K2Li3InO4 (Ibam) by r²SCAN → heat of formation -1.74 eV per atom
(10-11) CaRu6SiP3 surface (No. 187) by PET-MAD (on structures that it relaxed, not DFT) → energy barrier for dissociating gaseous N2 on the surface from a machine learning force field (MLFF), with structures optimised by the same model 0.00 eV, MLIP activation barrier Ea for dissociation of adsorbed N2 at MLIP-optimized geometries 1.25 eV
RbI5 (No. 9) by r²SCAN+rVV10 → calculated density 4.48 g/cc, E_coh 1.92 eV per atom
RbVTeO6 (P3) by r²SCAN+U → calculated density 4.17 g/cc, energy above the convex hull of competing phases 70 meV per atom
Ag2InAlTe4 (No. 82), hydrogen in an interstitial position by the study of a defect (r²SCAN, against HSE06's band edges) → ΔHf of the defect at EF = E_VBM + Eg/2 in its most favorable growth limit 1.77 eV, H⁺ interstitial formation energy at the valence band edge 1.04 eV
ZnTe doped to 10^17.5 cm⁻³ with phosphorus, grown at 500 °C in 10^−1 bar of hydrogen with the anion chemical potential a fraction 0 of the way from the anion-poor to the anion-rich limit, and subsequently annealed at 450 °C by VASP (PBEsol) → log10 hole carrier concentration (cm-3) 17.42, supersaturation of the dopant -0.685 eV
(0001) YAuSi surface (No. 194) by r²SCAN → work function 2.03 eV
−0.025%-strained Si with Sb concentration 3×10¹³ cm⁻³ by VASP (PBEsol) → impurity binding energy 35.9 meV, rms radial extent 3.11 nm, freeze-out temp. 41.5 K
TiN on 1.8 nm HfO2 and 0.75 nm SiO2, cap plane with 1 Al and 1 Y, contact plane with 4 Pt by our DFT code (LDA) → threshold voltage (Vt) 2.38 V, log10(JG) -34.8 A/cm², channel carrier density ns 5.08e-29 10¹²/cm², effective work function φ_eff 6.58 eV, work of separation 4.87 J/m²
CdGa2Se2S2 (No. 166) by HSE06+D3 → net magnetic moment μ 0.00 μB/atom
Co2NiCu (R-3m) by r²SCAN → calculated density 9.19 g/cc, energy above the convex hull of competing phases 35 meV per atom, E_coh 4.48 eV per atom, density of states at the Fermi level 0.85 per eV per atom
(111) antifluorite Mg2Pb surface by GGA-PBE → work function 3.36 eV
chalcopyrite MgSiP2 by HSE → calculated band gap 1.97 eV; vs experiment: band gap = 2.2 eV
delafossite AgScO2 (No. 166) by DD-r²SCANH with spin-orbit coupling → calculated band gap 4.00 eV; vs experiment: optical gap = 3.8 eV (powder, diffuse reflectance)
Li2SnS3 (No. 44) by r²SCAN+rVV10 → calculated density 2.91 g/cc, energy above the convex hull of competing phases 26 meV per atom, E_coh 3.70 eV per atom; vs experiment: Li2SnS3 (monoclinic, C2/c): density = 3.507 g/cm³ (X-ray density)
beta-AgAlO2 by r²SCAN+rVV10 → conduction-band effective mass 0.39 m_0
Rh3B2Bi (P-6m2) by r²SCAN+rVV10 → calculated density 11.06 g/cc, E_coh 5.72 eV per atom, density of states at the Fermi level 0.18 per eV per atom
(120) BeInF3 surface (No. 57) by r²SCAN+rVV10 (remark: perhaps lowered by a distortion) → surface formation energy 0.25 J/m²
BaLa2In3 (P4/mmm), (001) surface by GGA-PBE → work function 1.87 eV
NaBaBO3 (No. 12) by GGA-PBE → calculated density 4.35 g/cc, E_coh 5.61 eV per atom
AcIr3Cu2 (No. 191) by GGA-PBE → calculated density 14.73 g/cc, energy above the convex hull of competing phases -20 meV per atom, E_coh 5.75 eV per atom, density of states at the Fermi level 0.78 per eV per atom
Eu2PaO4Cl (No. 123) by r²SCAN, for its lowest face → γs 0.33 J/m², Φ 3.29 eV
UZrCo2 (No. 225) by r²SCAN → heat of formation 0.00 eV per atom
PdAuSn2 (No. 58) by r²SCAN → calculated density 10.50 g/cc, energy above the convex hull of competing phases 9 meV per atom, E_coh 3.80 eV per atom, density of states at the Fermi level 0.35 per eV per atom